Computed values

| compound | space group | system | experiment | functional | remark | result |
|---|---|---|---|---|---|---|
| Cu2GaAlO4 | P-3m1 | - | - | SevenNet-0 (machine-learned potential) | - | minimum optical phonon frequency ω_min at the Γ point (imaginary modes negative) 51.19 1/cm |
| TaN | P6_3mc | - | - | SCAN | - | density of electronic states g(E) within roughly 0.2 eV on either side of the Fermi level 0.190 states/eV per atom |
| MgZnO2 | R-3m | - | - | SevenNet-0 (machine-learned potential) | - | compression modulus 158 GPa |
| GeBi4Te7 | P-3m1 | at 2 GPa | GeBi4Te7 (P-3m1) at ambient pressure: band gap = 0.22 eV (0 K, intrinsic conductivity against temperature) | HSE06@PBE | doubtful: the step to a band edge, which was taken from another method's bands, may not hold here | theoretical lowest direct band-gap energy E_dir 0.545 eV |
| MnO2 | P4_2nm | +2% biaxial strain in the (001) plane | unstrained MnO2 (rutile, P42/mnm): density = 5.026 g/cm³ | DFT-PBE | - | a-axis lattice constant 4.527 angstrom; c-axis lattice parameter 2.829 angstrom; density 4.979 g/cm^3; avg. NN distance r_NN 1.874 angstrom; shortest Mn–neighbor distance in the first coordination shell 1.874 angstrom; longest Mn bond length in the first coordination shell 1.954 angstrom |
| Al2AsSb | R3m | - | - | PBE+D3 | - | minimum optical phonon frequency ω_min at the Γ point (imaginary modes negative) 60.32 1/cm |
| Sc2Ge2Te5 | P-3m1 | - | - | DFT (LDA) | - | theoretical electronic band gap 0.71 eV |
| GeSb2S4 | R-3m | -1% biaxial strain in the (0001) plane | - | optB86b-vdW | - | density of electronic states g(E) within roughly 0.2 eV on either side of the Fermi level 0.362 states/eV per atom |